We ran hybrid DFT (HSE06) on Co₂Ta₃W (No. 42) ((001)-plane biaxial strain: +1.5%, cell clamped out of plane) and found that its lowest optical phonon frequency at Γ (imaginary shown as negative) is 78.07 1/cm.

When Zr3Zn (Pm-3m) is calculated with DFT-PBEsol, the lowest optical phonon frequency at Γ (imaginary shown as negative) is 151.2 1/cm, the electron-phonon coupling constant λ is 0.496 and the mean free path of electrons at 300 K is 3.670 nm.

We ran rev-vdW-DF2 on 2H-SnS2 (P-3m1) (at 3 GPa) and found that its lowest optical phonon frequency at Γ (imaginary shown as negative) is 203.7 1/cm, its average lattice thermal conductivity at 300 K is 10.41 W m-1 K-1, its κph(300 K) perpendicular to the c axis is 13.68 W m-1 K-1 and its average lattice thermal conductivity of the isotopically pure crystal at 300 K is 10.72 W m-1 K-1. Experiment gives SnS2 (P-3m1) a thermal conductivity of 3.45 W/(m K) (nanostructure, 16 nm, in the basal plane, 295 K, microfabricated thermoelectric measurement platform).

When LaNPdSi (No. 129) is calculated with hybrid DFT (HSE06), the lowest optical phonon frequency at Γ (imaginary shown as negative) is 105.8 1/cm.

We ran DFT-PBEsol on PbSnSeS (Pmm2) (+3% biaxial strain in the (100) plane) and found that its lowest optical phonon frequency at Γ (imaginary shown as negative) is -107.8 1/cm.

We ran MACE-MPA-0 (machine-learned potential) on Li2SrOsO6 (Fm-3m) and found that its lowest optical phonon frequency at Γ (imaginary shown as negative) is -239.2 1/cm.

We ran DFT-PBEsol on AsF₅Rb₂ (No. 107) (in the Cs₂AsF₅ lattice) and found that its lowest optical phonon frequency at Γ (imaginary shown as negative) is -25.42 1/cm.

We ran hybrid DFT (HSE06) on Ni3C (R-3c) (+2% uniaxial strain along [11-20]) and found that its lowest optical phonon frequency at Γ (imaginary shown as negative) is 130.9 1/cm.

When O₂Zr (No. 12) is calculated with DFT (r2SCAN), the lowest optical phonon frequency at Γ (imaginary shown as negative) is 98.77 1/cm, the average lattice thermal conductivity at 300 K is 9.120 W m-1 K-1 and the average lattice thermal conductivity of the isotopically pure crystal at 300 K is 9.175 W m-1 K-1. Experimentally, O2Zr (cubic fluorite, Fm-3m) has a thermal conductivity of 2.09 W/(m K).

We ran DFT-PBEsol on C₂N₂NbV₃ (No. 25) and found that its lowest optical phonon frequency at Γ (imaginary shown as negative) is 146.0 1/cm.

We ran SevenNet-0 (machine-learned potential) on Cu₂Ir (No. 12) and found that its lowest optical phonon frequency at Γ (imaginary shown as negative) is 85.52 1/cm.

We ran hybrid DFT (HSE06) on Ba2Ag2SeTeF2 (P4mm) (-1.5% biaxial strain in the (100) plane) and found that its lowest optical phonon frequency at Γ (imaginary shown as negative) is 47.85 1/cm.

We ran DFT-PBEsol on Cd₂O₄Si (No. 121) and found that its lowest optical phonon frequency at Γ (imaginary shown as negative) is 89.20 1/cm, its average ε∞ is 3.439, its orientationally averaged refractive index in the long-wavelength limit is 1.854 and its birefringence (ne − no) is -0.042. Measurements on Cd2O4Si (Fddd) find a size of the birefringence of 0.014 (at 589 nm).

We ran DFT-PBEsol on SnTe₄Tl₂Zn₂ (No. 12) and found that its lowest optical phonon frequency at Γ (imaginary shown as negative) is 31.24 1/cm.

We ran hybrid DFT (HSE06) on N₆NbTaZn₄ (No. 5) and found that its lowest optical phonon frequency at Γ (imaginary shown as negative) is 81.31 1/cm.

When CsAgMgTe2 (I-4m2) (+1.5% uniaxial strain along [100]) is calculated with DFT-PBEsol, the lowest optical phonon frequency at Γ (imaginary shown as negative) is 43.66 1/cm, the average ε∞ is 6.333 and the orientationally averaged refractive index in the long-wavelength limit is 2.517.